Relaxed structures from a DFT study of As on N's site in Si3N4 (P63/m)

They can include metastable forms and reference structures, such as a clean host or a free molecule. Learned potentials proposed many of the starting structures, and made any amorphous part.

A periodic cell (AsN47Si36, charge -1, atomic moments summing to 0.4 μB), relaxed in r2SCAN with forces of up to 0.44 eV/Å left:
84
Lattice="3.8028 -6.5866 5.8122 -7.6055 0 5.8122 -3.8028 -6.5866 -5.8122" pbc="T T T"
N -2.777 -8.701 -2.19
N -6.169 -6.378 -2.184
N -2.482 -4.673 -2.097
N -1.253 -10.762 -0.8
N -8.732 -6.897 -0.802
Si -3.567 -9.253 -0.739
N -5.151 -8.539 -0.733
N -1.377 -6.785 -0.71
Si -6.225 -5.439 -0.713
Si -1.593 -5.066 -0.699
N -4.847 -4.385 -0.7
N -1.35 -1.96 -0.72
N -7.538 -8.825 0.731
N -2.79 -8.74 0.737
N -0.002 -8.728 0.746
Si -5.977 -8.106 0.729
Si -8.874 -7.743 0.74
Si -1.393 -7.706 0.737
N -6.169 -6.385 0.736
Si -4.009 -3.915 0.738
N -3.78 -2.196 0.715
Si -2.194 -1.493 0.72
Si -0.424 -10.382 0.756
N -2.423 -4.618 0.757
Si -2.469 -11.991 2.201
N -3.859 -10.979 2.175
Si -3.588 -9.268 2.192
N -5.159 -8.548 2.19
N -8.791 -6.805 2.222
N -1.403 -6.782 2.196
Si -6.244 -5.437 2.194
Si 1.386 -5.419 2.182
Si -1.577 -5.058 2.193
Si -9.266 -5.033 2.181
N -7.602 -4.382 2.213
N -4.824 -4.421 2.179
N 0.011 -4.368 2.193
Si -7.387 -2.679 2.192
Si 0.252 -2.646 2.17
N -1.337 -1.942 2.159
N -1.213 -10.81 2.27
N -6.267 -11.252 3.564
Si -7.842 -10.491 3.636
N 0.019 -8.765 3.647
Si -5.998 -8.109 3.645
Si 1.61 -8.086 3.647
Si -8.928 -7.734 3.642
Si -1.379 -7.749 3.637
N 1.403 -6.361 3.641
N -2.434 -4.654 3.633
Si -4.004 -3.946 3.62
N -3.738 -2.254 3.567
N -6.551 -2.178 3.634
Si -2.175 -1.519 3.621
Si -5.106 -1.221 3.593
Si -0.223 -10.481 3.652
N -7.568 -8.799 3.659
N -2.801 -8.746 3.653
N -6.163 -6.386 3.653
Si -5.376 -11.792 4.966
N -3.83 -10.994 5.084
Si -3.602 -9.277 5.099
N -5.183 -8.575 5.11
N -1.4 -6.805 5.084
Si -6.225 -5.426 5.09
Si 1.327 -5.389 5.071
Si -1.615 -5.089 5.079
N -7.602 -4.378 5.104
N -4.822 -4.406 5.077
N -0.058 -4.374 5.089
Si -7.358 -2.659 5.094
As -6.996 -12.323 6.377
N -2.777 -8.776 6.54
Si -1.37 -7.762 6.524
N -6.19 -6.372 6.545
N 1.387 -6.342 6.539
N -2.463 -4.678 6.513
Si -4.013 -3.927 6.531
N -6.504 -2.188 6.537
Si -6.002 -8.102 6.564
N -5.137 -8.49 8.015
N -1.379 -6.823 7.973
Si -1.624 -5.103 7.951
N -4.829 -4.397 7.979
